Computed values

crystal; observed; method; elastic stiffness coefficient c33 [GPa]; elastic stiffness coefficient c44 [GPa]; elastic stiffness coefficient c66 [GPa]
tetragonal thallium indium diselenide; C33 = 83.54 GPa (single crystal, ultrasonic pulse-echo overlap), C44 = 11.88 GPa (single crystal, ultrasonic pulse-echo overlap), C66 = 11.24 GPa (single crystal, ultrasonic pulse-echo overlap); vdW-DF3-opt2; 76.4; 13.3; 12.3